Task: estimate the DFT (r2SCAN) result for hexagonal molybdenum dinitride (space group P6₃/mmc) (remark: without LO-TO splitting).
Answer: highest zone-center phonon frequency 1128 cm⁻¹

Task: estimate the hybrid DFT (HSE06) result for tetragonal BaHgBiH (space group P4/nmm) (remark: without LO-TO splitting).
Answer: highest zone-center phonon frequency 670 cm⁻¹

Task: estimate the DFT (r2SCAN) result for Ce2O2Se (space group P-3m1) (on the lattice of Yb2O2Se) (remark: without LO-TO splitting).
Answer: highest zone-center phonon frequency 410 cm⁻¹

Q: What does CHGNet 0.3.0 (machine-learned potential) give for AlB2-type MgB2 (space group P6/mmm) (+4.5% shear strain between [1-100] and [11-20]) (remark: without LO-TO splitting)?
A: The highest zone-center phonon frequency is 530 cm⁻¹.

Q: What does DFT (r2SCAN) give for tetragonal AgCdAsS₄ (space group I4̄) (on the lattice of AgZnAsS4) (remark: without LO-TO splitting)?
A: The highest zone-center phonon frequency is 398 cm⁻¹.

Task: estimate the SOGGA result for Au2MgZn (space group P4/mmm) (remark: without LO-TO splitting).
Answer: highest zone-center phonon frequency 261 cm⁻¹

Task: estimate the SevenNet-0 (machine-learned potential) result for tetragonal HfZr₂Pd (space group P4/mmm) (remark: without LO-TO splitting).
Answer: highest zone-center phonon frequency 177 cm⁻¹

Task: estimate the PET-OMAD-S (machine-learned potential) result for tetragonal Ti₃CN₂ (space group I4/mmm) (remark: without LO-TO splitting).
Answer: highest zone-center phonon frequency 654 cm⁻¹

Task: estimate the DFT (PBEsol) result for monoclinic La₆Te₄SO (space group C2/m) (at 8 GPa) (remark: without LO-TO splitting).
Answer: highest zone-center phonon frequency 324 cm⁻¹

Q: What does PBEsol+D3 give for zinc blende boron nitride (+1.2% uniaxial strain along [001]) (remark: without LO-TO splitting)?
A: The highest zone-center phonon frequency is 1080 cm⁻¹.
In the lab, unstrained BN (zinc blende (cubic), F-43m) shows a highest zone-centre phonon of 1056 cm⁻¹ (Raman scattering).

Task: estimate the DFT (PBEsol) result for Y6N3S2O (space group C2/m) (remark: without LO-TO splitting).
Answer: highest zone-center phonon frequency 442 cm⁻¹

Q: What does PET-OMat-S (machine-learned potential) give for ThSi2-type YSi2 (space group I41/amd) (+1.5% biaxial strain in the (110) plane) (remark: without LO-TO splitting)?
A: The highest zone-center phonon frequency is 377 cm⁻¹.

Q: What does hybrid DFT (HSE06) give for CsCl-type nickel monoaluminide (-1% uniaxial strain along [110]) (remark: without LO-TO splitting)?
A: The highest zone-center phonon frequency is 299 cm⁻¹.

Task: estimate the PET-OMAD-S (machine-learned potential) result for VCuGa2 (space group P4/mmm) (remark: without LO-TO splitting).
Answer: highest zone-center phonon frequency 282 cm⁻¹

Task: estimate the DFT (r2SCAN) result for orthorhombic La₂NiGa (space group Amm2) (remark: without LO-TO splitting).
Answer: highest zone-center phonon frequency 222 cm⁻¹

Task: estimate the PET-OMat-S+D3(BJ) (machine-learned potential) result for chalcopyrite zinc tin arsenide (-0.8% uniaxial strain along [001]) (remark: without LO-TO splitting).
Answer: highest zone-center phonon frequency 242 cm⁻¹